Calculated properties

Crystal & Space group & System & Functional & Remark & Calculated E$_{g}$ (direct) [eV] & experiment \\
\hline
Sn$_{3}$CdO$_{4}$ & P4mm & - & PBE0@PBE & - & 2.423 & - \\
TiHfPb$_{2}$O$_{6}$ & P4/mmm & keeping the Pb$_{2}$HfZrO$_{6}$ lattice & r²SCAN & - & 2.033 & - \\
BaAg2ZrTe4 & Cmm2 & at 4 GPa & GGA-PBEsol & - & 1.007 & - \\
alpha-quartz silicon(IV) oxide & - & biaxially strained by +2% in the (0001) plane, cell otherwise fixed & PBE0@PBE & - & 8.472 & unstrained SiO2 (P42/mnm): optical gap 8.75 eV (single crystal, 290 K, optical absorption threshold) \\
AlGaAsSb & P3m1 & uniaxial strain ε = -0.8% along [0001] & HSE06@PBE & - & 0.744 & - \\
layered hexagonal scandium(III) nitride & - & - & MS2 & - & 1.514 & ScN (rock-salt, Fm-3m): smallest direct gap 2.1 eV \\
corundum-type gallia & - & +2.4% equibiaxial strain in (0001) & GW (G0W0 from PBE) & - & 4.173 & unstrained Ga2O3 (α (corundum), R-3c): smallest direct gap 5.3 eV \\
Al2InN3 & Cmc21 & -1.5% biaxial strain in the (001) plane & PBE+D4 & - & 2.269 & - \\
Bi$_{2}$TeI & R-3m & -1.2% equibiaxial strain in (0001) & HSE06+D3(BJ) & doubtful: the step to a band edge, which was taken from another method's bands, may not hold here & 0.290 & - \\
AlInN$_{2}$ & R-3m & - & HSE06@PBE & - & 3.524 & Al0.5In0.5N (alloy, wurtzite, P63mc): optical gap 2.56 eV (film, sputtered on sapphire, degenerate n-type 10^20-10^21 cm-3, Burstein-Moss shifted) \\
cubic antiperovskite Ca$_{3}$GeO & Pm-3m & - & HSE & - & 0.555 & Ca3GeO (Imma): band gap 0.8 eV (powder, diffuse reflectance) \\
cubic caesium tin bromide & Pm-3m & uniaxial strain ε = -1% along [110] & HSE06@PBE & - & 1.211 & - \\
ZnSiN2 & P3m1 & - & GGA-PBEsol & - & 0.718 & - \\
AlIn$_{3}$N$_{4}$ & Cm & - & r²SCAN & - & 0.747 & - \\
InSc$_{2}$YN$_{4}$ & I4/mmm & - & GGA-PBEsol & - & 0.601 & - \\
calcite-type gallium orthoborate & - & +1.2% equibiaxial strain in (0001) & r²SCAN & - & 4.752 & - \\
Sr$_{4}$As$_{2}$O & I4/mmm & uniaxial strain ε = +1.5% along [110] & GLLB-SC & - & 2.835 & - \\
HfMgSi$_{2}$O$_{7}$ & C2 & - & GGA-PBE & - & 4.898 & - \\
SrCaPt3O8 & R3m & - & HSE06@PBE & - & 2.615 & - \\
SnGeSe$_{4}$ & I-4 & -0.75% equibiaxial strain in (001) & HSE06@PBE & - & 2.167 & - \\
alpha-beryllium dichloride & - & +3.6% equibiaxial strain in (001) & HSE03 & - & 7.956 & - \\
W$_{2}$Se$_{3}$Te & P3m1 & uniaxial strain ε = -3% along [11-20] & GLLB-SC & - & 1.668 & - \\
HfSSe & P2/m & - & HSE & - & 1.464 & - \\
tungsten(IV) sulfide (WS$_{2}$) & - & two-dimensional crystal & HSE & - & 2.523 & - \\